First-principles data

hafnium tantalum oxide Hf3TaO [Pm-3m], +3% uniaxial strain along [110]
functional: DFT-r2SCAN
volume: 17.7 Å³ per atom

scandium indium zirconium nitride ScInZr4N6 [C2/m]
functional: r2SCAN+SOC
remark: doubtful: it includes the strain energy of another functional's geometry
energy of formation: -1.61 eV per atom

TaTiW [Imma]
functional: PBEsol+DMFT
computed band gap: 0.00 eV

intermetallic La3YAl8 [P3m1]
functional: OFR2
remark: doubtful: it includes the strain energy of another functional's geometry
energy of formation: -0.52 eV per atom

intermetallic SrAgBi [P63/mmc]
functional: SCAN
energy of formation: -0.73 eV per atom

rubidium gold iodide Rb2AuI [P4/mmm]
functional: BEEF-vdW
volume: 43.2 Å³ per atom

zirconium titanium hafnium oxide ZrTiHf2O8 [Immm]
functional: DD-RSH-CAM+SOC
computed band gap: 5.46 eV

magnesium mercury oxide Mg7HgO8 [Cmmm]
functional: r2SCAN+D3(BJ)
remark: doubtful: it includes the strain energy of another functional's geometry
energy of formation: -2.65 eV per atom

intermetallic MnFe2Co3 [P4/mmm], +2.4% biaxial strain in the (110) plane, other dimensions held
functional: DFT-r2SCAN
remark: without LO-TO splitting
top optical phonon: 300 cm⁻¹

Si2CN4 [Aea2], +1.2% uniaxial strain along [100]
functional: GFN1-xTB (tight binding)
remark: without LO-TO splitting
top optical phonon: 2264 cm⁻¹

GaAlNP [Pmc21]
functional: DFT-HSE06
computed smallest direct gap: 1.202 eV

strontium lanthanum silver selenide SrLaAgSe3 [Cmcm]
functional: PET-OMAD-S (machine-learned potential)
volume: 26.6 Å³ per atom

NiAs-type AlAs, -1% uniaxial strain along [0001]
functional: GFN1-xTB (tight binding)
remark: doubtful: it relaxed to a cell whose proportions differ from the given one's by over 8%
volume: 16.7 Å³ per atom
expt.: unstrained AlAs (F-43m): volume = 22.67 Å³/atom (diffraction)

intermetallic Ta2W3Ru4 [P-3m1]
functional: BEEF-vdW
remark: doubtful
density of states within about 0.2 eV of the Fermi level: 1.224 states/eV per atom

ZrTaNb2N4 [Pmm2]
functional: WC
remark: doubtful: it includes the strain energy of another functional's geometry
energy of formation: -1.44 eV per atom

potassium rubidium iodide K3RbI4 [Cmmm]
functional: DFT-r2SCAN
hole mass (harmonic mean over directions): 1.133 m_e

intermetallic Sc2CoIn [P4/mmm], -1.5% biaxial strain in the (100) plane, other dimensions held
functional: DFT-r2SCAN
remark: without LO-TO splitting
top optical phonon: 276 cm⁻¹

Mg3Sc3Cu2 [P-62m]
functional: PET-OMat-S (machine-learned potential)
elastic constant C44: 31.24 GPa
Poisson's ratio (Hill average): 0.301
longitudinal speed of sound in a polycrystal: 5.250 km/s
transverse speed of sound in a polycrystal: 2.800 km/s
elastic Debye temperature: 341.8 K

SnAgCuBaGe [Imm2]
functional: DFT-HSE06
computed band gap: 0.00 eV

yttrium platinum gallium silicide Y3PtGa3Si2 [P-62m]
functional: SevenNet-0 (machine-learned potential)
bulk modulus: 83 GPa

BiPb2SbSe5 [Cm]
functional: SCAN
volume: 30.4 Å³ per atom

Zn5S2SeTe2 [R3m]
functional: DFT-r2SCAN
hole mass (harmonic mean over directions): 0.312 m_e

rubidium sodium silver oxide RbNa2AgO2 [Pnnm]
functional: DFT-r2SCAN
mean electronic relative permittivity: 3.435
long-wavelength refractive index (mean over directions): 1.853

NaLiSO4 [I-4]
functional: DFT-PBEsol
bulk modulus: 37 GPa